First-principles data

Compound	Symmetry	Case	Method	Remark	net magnetic moment μ [μB per atom]	measured
Na2MnSnS4	I-4	+2% biaxial strain in the (001) plane	hybrid DFT (HSE06)	-	0.00	-
Ti2CuPd5	I4/mmm	-2.4% biaxial strain in the (001) plane	HSEsol	-	0.16	-
intermetallic Zr6Cr3IrPt2	#65	-	vdW-DF2	-	0.16	-
cubic BaFeO3	Pm-3m	-1.2% biaxial strain in the (111) plane	LAK	-	0.80	unstrained BaFeO3 (cubic perovskite, Pm-3m): saturation moment per atom 0.7 μB (powder, in a saturating field, magnetisation)
intermetallic TaCrCoPt	#10	-	DFT (PBEsol)	doubtful	0.14	-
Ba2Cu2CoO2S2	#139	-	PBEsol+SOC	-	0.23	-
intermetallic NbIrTiAl	#216	-	optB88-vdW	not the ground state	0.56	-
intermetallic Mg2TiAl	#22	-	hybrid DFT (HSE06)	-	0.73	-
intermetallic CoCu	#38	-	DFT (PBEsol)	doubtful	0.78	-
Co2Ir2Ni	Cm	-	DFT-LDA	-	0.47	-
barium chromium nickel arsenide (BaCrNiAs2)	#119	+2.4% (100) biaxial strain	DFT-LDA	-	0.39	-
L10 NiPd	-	-	TM	-	0.54	-